{"compound": "double perovskite Ca₂ScSbO₆", "method": "DFT (r2SCAN)", "a [Å]": 5.490, "unit-cell edge length b [Å]": 5.643, "c [Å]": 9.582, "measured": "a = 5.509, b = 5.623 Å (powder, 295 K, X-ray Rietveld refinement in P21/n, on the paper's own axes)"}
{"compound": "LiAgPb₂Te₂F₂", "space_group": "P-4m2", "method": "DFT (PBEsol)", "enthalpy of mixing ΔH_mix from the P4/nmm end members AgPbTeF and LiPbTeF [meV atom⁻¹]": -7.558}
{"compound": "InAl₅AsSb₅", "space_group": "P3m1", "system": "substitutional Ge on the Al site (GeAl) (site 1 of 5), substitution level 1/20", "method": "HLE16", "remark": "doubtful: the moment doesn't fit the electron count, so bands are partly filled on this k-mesh", "net spin magnetic moment per cell [μB]": 0.558, "max. atomic spin moment m_s [μB]": 0.078}
{"compound": "WMoS₃Te", "space_group": "R3m", "system": "neutral S vacancy (VS) (site 3 of 3), 24-atom simulation cell, with respect to the elemental phases", "method": "hybrid DFT (HSE06)", "remark": "doubtful: it includes the strain energy of another functional's geometry", "energy of formation [eV]": 3.6}
{"compound": "Ti₄Zn₂Al₃Ga₃", "space_group": "Cm", "method": "DFT (r2SCAN)", "Al–neighbour distance averaged over the 12 closest atoms [Å]": 2.794, "Ga–neighbour distance averaged over the 12 closest atoms [Å]": 2.789}
{"compound": "Sc4Al3N7", "space_group": "C2/m", "system": "neutral Al vacancy (site 2 of 2), 42-atom cell", "method": "DFT (PBEsol)", "remark": "doubtful", "net spin magnetic moment per cell [μB]": 0.191, "max. atomic spin moment m_s [μB]": 0.040}
{"compound": "Cu4TeSe5", "space_group": "Pmmn", "system": "Bi substituting for Se (next to 4 Cu), 1 in 20", "method": "PET-OMat-S (machine-learned potential)", "ΔE_sub [eV]": 1.1}
{"compound": "La4H3FCl8", "space_group": "Imm2", "method": "SevenNet-0+D3(BJ) (machine-learned potential)", "remark": "doubtful: it relaxed to a cell whose proportions differ from the given one's by over 8%", "formation energy [eV per atom]": -2.3}